formula & symmetry & system & experiment & method & remark & result \\
\hline
HfTa2C3 & P-3m1 & (10-10) surface, 8.3 Å film & - & MACE-MPA-0 (machine-learned potential) & - & surface energy γ 3.39 J m-2 \\
3R-molybdenum(IV) sulfide & #160 & atomically thin sheet, 2 layers & MoS2 (P63/mmc): electron affinity = 4 eV & r2SCAN & doubtful & electron affinity (EA) 4.35 eV \\
Ag-Cu-Sn compound AgCu2Sn & #11 & (010) facet, 6.5 Å film & - & LDA & - & surface energy γ 1.07 J m-2 \\
GaInPSb & #156 & - & - & PBEsol & - & E_f -0.04 eV per atom \\
Ga5PAs4 & #160 & - & - & PET-OMAD-S+D3(BJ) (machine-learned potential) & - & bulk modulus B 73 GPa \\
Bi2Sb2STe2Se3 & #8 & - & - & r2SCAN & doubtful: it includes the strain energy of another functional's geometry & mixing enthalpy with respect to C2/m Bi2Sb2STe5 and C2/m Bi2Sb2SSe5 -9.933 meV atom⁻¹ \\
In3P2As & #44 & (010) facet, 6.3 Å film & - & PW91 & - & VBM depth below vacuum 5.01 eV \\
ReRu & R-3m & (10-10) surface, 4.7 Å film & - & PET-OMat-S (machine-learned potential) & - & surface energy γ 2.78 J m-2 \\
α-molybdenum diboride & #191 & - & a = 3.05, c = 3.113 Å (AlB2 type), density = 7.8 g/cm³ (hexagonal) & r2SCAN & - & cell length a 3.020 Å; c-axis length 3.327 Å; density 7.431 g/cm³; mean nearest-neighbor separation 1.966 Å; smallest interatomic separation 1.744 Å \\
MgCdZn3Se5 (magnesium cadmium zinc selenide) & #44 & (100) facet, 4.1 Å film & - & PET-OMat-S (machine-learned potential) & - & surface energy γ 0.25 J m-2 \\
anatase titania & - & F_O, under +2.4% of biaxial strain in the (001) plane, 1 in 20 & - & PBEsol & doubtful: it includes the strain energy of another functional's geometry & ΔE_sub -0.58 eV \\
TiMoN2 (titanium molybdenum nitride) & #194 & vanadium on the Mo site, 1 in 8 & - & r2SCAN+SOC & doubtful: it includes the strain energy of another functional's geometry & ΔE_sub -0.99 eV \\
LaNiSi (lanthanum nickel silicide) & #109 & (110) facet, 5.8 Å film & - & PET-OMat-S (machine-learned potential) & - & surface energy γ 1.07 J m-2 \\
hexagonal graphite (carbon) & - & Li_C (site 1 of 2), 3.57% Li & - & r2SCAN & doubtful: the cell's symmetry or starting geometry may have kept it from a lower structure & total magnetic moment per cell 3 μB; highest spin moment of any atom 0.308 μB \\
CuPt-ordered AlInP2 & #160 & Hg_In, 1 in 7 & In0.5Al0.5P (zincblende random alloy, F-43m): smallest direct gap = 2.6 eV (film, low-temperature optical absorption) & LDA & - & calculated maximum gap around the Fermi energy 1.069 eV; calculated energy gap between occupied and unoccupied states 0.000 eV \\
CsCl-type cesium bromide & #221 & - & - & PBEsol & - & highest Γ-point phonon frequency of the simulation cell 80.41 1/cm \\
Rh2BaAsP & #107 & (100) facet, 4.0 Å film & - & PBEsol & - & calculated VBM–CBM gap 0.00 eV \\
Sr2ZrSnO6 (strontium zirconium tin oxide) & #87 & N_O (6-fold site), 16.7% N & - & PBEsol & doubtful: the cell's symmetry or starting geometry may have kept it from a lower structure & calculated energy gap between occupied and unoccupied states 0.000 eV \\
Ba2HfZrO6 (barium hafnium zirconium oxide) & #123 & F_O (next to 1 Hf and 1 Zr), 8.33% F & - & r2SCAN & doubtful & total magnetic moment per cell 0.281 μB; highest spin moment of any atom 0.036 μB \\
ruthenium aluminide & #166 & Sn_Al, under -1.5% of biaxial strain in the (111) plane, 1 in 16 & - & PBEsol & - & average DOS within approximately ±0.4 eV of the Fermi level 0.689 states/eV per atom \\
Hf-Al compound HfAl & - & film with its surfaces parallel to the (11-20) planes, about 8 Å thick, with Mn for the outermost Al & - & r2SCAN & - & calculated VBM–CBM gap 0.00 eV \\
Au-Ni-Sn compound AuNiSn & #139 & - & - & PBEsol & - & average DOS within approximately ±0.2 eV of the Fermi level 0.658 states/eV per atom \\
Li2AgF5 (lithium silver fluoride) & #63 & - & - & PBE+D3(BJ) & doubtful: it relaxed to a cell whose proportions differ from the given one's by over 8% & mean atomic volume 13.2 Å³ per atom \\
Pd2GeSi & #26 & - & - & LAK & doubtful: it includes the strain energy of another functional's geometry & E_f -0.26 eV per atom \\
Hf4CN3 & #65 & V_C⁰, 32-atom cell & - & PBEsol & - & mean radial displacement of the defect's first coordination shell (positive outward) 0.053 Å; displacement d_max of the most displaced host atom 0.057 Å \\
CdHgZn3S5 (cadmium mercury zinc sulfide) & #160 & (11-20) facet, 3.9 Å film & - & PBEsol & - & mean nearest-neighbor separation 2.284 Å; slab thickness between the outermost nuclei 2.684 Å; smallest interatomic separation 2.239 Å \\
hafnium orthosilicate & #216 & - & - & PBE & - & cell length a 8.244 Å \\
Pb2SeTe & #166 & - & - & BLYP & - & mean atomic volume 35.5 Å³ per atom \\
B2 RuSc & #221 & - & - & PBE & - & bulk modulus B 144 GPa \\
BaSrTiRuO6 & P4mm & - & - & PBE & - & average DOS within approximately ±0.4 eV of the Fermi level 0.348 states/eV per atom; spin polarisation of the electronic states near the Fermi level 5.30 %; highest spin moment of any atom 0.488 μB \\
Zn2SSe & #115 & V_S⁰, 32-atom cell & - & PBEsol & - & mean radial displacement of the defect's first coordination shell (positive outward) -0.240 Å; displacement d_max of the most displaced host atom 0.589 Å \\
germanium diselenide & #205 & - & - & LDA & - & average DOS within approximately ±0.4 eV of the Fermi level 0.227 states/eV per atom \\